Computed values

r2SCAN run on Hf4NiSi in I422 finished: volume per atom = 18 A^3/atom
MS-PBEl run on trigonal AlCu2 in P-3m1, #164 finished: volume per atom = 12 A^3/atom
PET-MAD-S 1.6 (machine-learned potential) run on cubic Cu3AsS4 in P-43m, #215 finished: volume per atom = 18 A^3/atom [observed: Cu3AsS4 (Pmn21): volume 18.27 Å³/atom (diffraction)]
PBEsol run on trigonal YLa3S6 in P3m1, #156 finished: volume per atom = 25 A^3/atom